DFT results

Crystal, Symmetry, System, Functional, Result, experiment
BaLa4Sb2, P4/mmm, -, PBE, calculated density 5.99 g/cm3; energy above the convex hull of competing phases 63 meV/atom; crystal binding energy relative to isolated atoms 4.17 eV per atom; Fermi-level density of states 1.51 per eV per atom, -
Hf3Si7, "Cmcm, No. 63", -, r²SCAN, ΔH_f -0.46 eV per atom, -
"CuI with 20% CuBr, doped with 10^16.5 cm⁻³ S, grown at 350 °C with anion share 0.66", -, -, HSE (33% exact exchange) defect energies in mass action, common logarithm of the number of holes per cubic centimeter 19.42; log10 of the compensating charge concentration in cm⁻³ 14.49; decimal logarithm of the solubility in atoms per cubic centimetre 18.76; dopant supersaturation -0.281 eV, -
ordered Ba0.2Sr0.8O, "I4/m, No. 87", -, a fit to the RPA's screening (on r²SCAN's bands), inverse range of the dielectric screening 1.36 Å⁻¹, -
Ga2PdTb, "Cmcm, No. 63", -, r²SCAN, average volume per atom 18.4 Å^3/atom, -
cubic potassium hexafluorosilicate, -, -, r²SCAN, average volume per atom 14.4 Å^3/atom, volume 14.99 Å³/atom (diffraction)
Ag2Si2O5, Ccc2, -, r²SCAN, calculated lowest direct bandgap 1.99 eV, -
Hg5Hf8C7, "R-3m, No. 166", -, r²SCAN+rVV10, average volume per atom 15.4 Å^3/atom, -
NiLi2O3, "C2/m, No. 12", -, r²SCAN, calculated band gap E_g 1.52 eV, -
NiSc3C4, "Immm, No. 71", (001) face, "learned potential, on a structure that it relaxed and DFT didn't", E_ads(N) from an ML potential on its own relaxed geometry without DFT relaxation -0.72 eV, -
Pb3NiBa, "I4mm, No. 107", -, r²SCAN+rVV10, net magnetization 0.00 Bohr magnetons per atom, -
sulvanite-type copper niobium selenide, -, -, r²SCAN, net magnetization 0.00 Bohr magnetons per atom, -
CaRhGe, Pnma, (101) surface, r²SCAN, surface energy 0.77 J/m^2, -
Pd6Ge2P, "Pnma, No. 62", -, r²SCAN, net magnetization 0.00 Bohr magnetons per atom, -
AuCsAs4O6, "P6/mmm, No. 191", -, vdW-DF3-opt2, calculated density 5.30 g/cm3; energy above the convex hull of competing phases 61 meV/atom, -
strontium aluminum niobate, "Fm-3m, No. 225", -, r²SCAN+rVV10, average volume per atom 11.7 Å^3/atom, -